We ran r²SCAN+U on CeZrF7 (space group P2_1) and found that its V/N is 17.1 A^3/atom. Measurements on CeZrF7 (P21) find a volume of 16.54 Å³/atom (diffraction).
When Li2MnO2 (space group P-3m1) is calculated with r²SCAN+rVV10, the V/N is 9.0 A^3/atom. In the lab, it shows a volume of 9.38 Å³/atom (diffraction).
We ran r²SCAN+rVV10 on NaAgPdBr6 (space group R3) and found that its V/N is 26.4 A^3/atom.
We ran r²SCAN+U on MnAl2SiO6 (space group C2) and found that its V/N is 10.1 A^3/atom.
When Cu3AsS4 (space group Pmn2_1) is calculated with GGA-PBE, the V/N is 18.7 A^3/atom. Measurements on it find a volume of 18.46 Å³/atom (diffraction).
We ran r²SCAN+rVV10 on Mn3Cl8 (space group C2/m) and found that its V/N is 22.8 A^3/atom.
We ran GGA-PBE on elemental selenium (space group C2/m) and found that its V/N is 32.6 A^3/atom. Measurements on Se (P21/c) find a volume of 30.13 Å³/atom (diffraction).
We ran r²SCAN on Hf6Cu3Al4 (space group C2/m) and found that its V/N is 17.2 A^3/atom.
We ran GGA-PBE on ZrO2 (space group P42/nmc) and found that its V/N is 11.5 A^3/atom. Experiment gives it a volume of 11.13 Å³/atom (diffraction).
We ran r²SCAN on Sc2O2Se (space group P-3m1) and found that its V/N is 14.3 A^3/atom.
We ran r²SCAN+rVV10 on MgV3O6 (space group R3) and found that its V/N is 9.8 A^3/atom.
When Ta3S4 (space group P6_3/mmc) is calculated with r²SCAN+rVV10, the V/N is 17.0 A^3/atom.
When vanadyl arsenate (space group Cc) is calculated with r²SCAN+U, the V/N is 13.1 A^3/atom. Experiment gives VO(AsO4) (P21/c) a volume of 11.92 Å³/atom (298 K, diffraction).
We ran r²SCAN0 on LiRaF3 (space group P4/nmm) and found that its V/N is 14.6 A^3/atom.
We ran GGA-PBE on K4ZnP2 (space group R-3m) and found that its V/N is 34.9 A^3/atom. Experimentally, it has a volume of 34.53 Å³/atom (diffraction).
We ran r²SCAN+rVV10 on RaCa2Cl6 (space group P-31m) and found that its V/N is 32.1 A^3/atom.
When W3Os (space group Pm-3n) is calculated with r²SCAN, the V/N is 15.5 A^3/atom.
When Pt2GaBr7 (space group C2/m) is calculated with r²SCAN+rVV10, the V/N is 30.6 A^3/atom.
We ran r²SCAN on NbCo3Pd4 (space group P4/mmm) and found that its V/N is 13.8 A^3/atom.
When PtSnSe (space group Pca2_1) is calculated with r²SCAN, the V/N is 21.0 A^3/atom.
When Ni3Pd3Te4 (space group Cm) is calculated with r²SCAN, the V/N is 18.1 A^3/atom.
We ran GGA-PBE on LuIr2 (space group I4/mmm) and found that its V/N is 18.6 A^3/atom. When LuIr2 (Fd-3m) is measured, the volume is 17.25 Å³/atom (diffraction).
When NaCoCrF6 (space group R3) is calculated with r²SCAN+U, the V/N is 12.6 A^3/atom.
We ran r²SCAN on Na2LiAl2P3 (space group C222_1) and found that its V/N is 18.9 A^3/atom.